r2SCAN+D3(BJ) gives AtI3 (space group Cmc21) (remark: without LO-TO splitting) a highest Γ-point phonon frequency of 142 1/cm.

GGA-PBEsol predicts that ordered Rb2S0.5Se0.5 (space group R-3m) (remark: without LO-TO splitting) has a highest Γ-point phonon frequency of 161 1/cm.

r²SCAN predicts that In2Zn2MgSe6 (space group P1) (biaxially strained by -2% in the (100) plane) (remark: without LO-TO splitting) has a highest Γ-point phonon frequency of 319 1/cm.

SevenNet-0 (machine-learned potential) gives Zr2N2Se (space group P63/mmc) (pressurized to 4 GPa) (remark: without LO-TO splitting) a highest Γ-point phonon frequency of 509 1/cm.

r²SCAN gives SnCuAuMg (space group F-43m) (in the MgNiCuSn lattice) (remark: without LO-TO splitting) a highest Γ-point phonon frequency of 289 1/cm.

Stillinger-Weber (force field) gives ordered Cd0.2Zn0.8Se0.4Te0.6 (space group R3m) (+1% uniaxial deformation along [1-100]) (remark: without LO-TO splitting) a highest Γ-point phonon frequency of 311 1/cm.

GGA-PBEsol gives Ba2InPO6 (space group Fm-3m) (on the lattice of Ba2InSbO6) (remark: without LO-TO splitting) a highest Γ-point phonon frequency of 574 1/cm.

GGA-PBEsol gives InPd3 (space group Pmm2) (remark: without LO-TO splitting) a highest Γ-point phonon frequency of 209 1/cm.

PET-OMat-S (machine-learned potential) predicts that Ag5La (space group F-43m) (remark: without LO-TO splitting) has a highest Γ-point phonon frequency of 217 1/cm.

r²SCAN predicts that K3PSe3S (space group Cm) (remark: without LO-TO splitting) has a highest Γ-point phonon frequency of 548 1/cm.

rVV10 gives 3R-WS2 (space group R3m) (remark: without LO-TO splitting) a highest Γ-point phonon frequency of 412 1/cm. When WS2 (P63/mmc) is measured, the highest zone-centre phonon is 438 cm⁻¹ (at 300 K, by infrared reflectance, on a pressed pellet).

GGA-PBEsol predicts that SnInAg2Sb2 (space group R3m) (-0.75% uniaxial deformation along [0001]) (remark: without LO-TO splitting) has a highest Γ-point phonon frequency of 137 1/cm.

HSE06 predicts that cubic Hf3N4 (space group I-43d) (-3% uniaxial strain along [110]) (remark: without LO-TO splitting) has a highest Γ-point phonon frequency of 719 1/cm.

MACE-MPA-0+D3(BJ) (machine-learned potential) predicts that ordered CuBr0.5I0.5 (space group P42cm) (remark: without LO-TO splitting) has a highest Γ-point phonon frequency of 300 1/cm.

r²SCAN gives L12 Pd3Pt (remark: without LO-TO splitting) a highest Γ-point phonon frequency of 216 1/cm.

r²SCAN predicts that Rb4BeAs2 (space group R-3m) (on the lattice of Cs4BeAs2) (remark: without LO-TO splitting) has a highest Γ-point phonon frequency of 741 1/cm.